{"formula": "SnTa3", "sg": "Pm-3n", "case": "+1% (110) biaxial strain", "xc": "PBEsol", "volume [Å^3/atom]": 18.3, "lab value": "unstrained SnTa3 (Pm-3n): volume = 18.36 Å³/atom (diffraction)"}
{"formula": "RhCoTiSi", "sg": "Cmmm", "case": "pressurized to 10 GPa", "xc": "r2SCAN", "volume [Å^3/atom]": 12.1}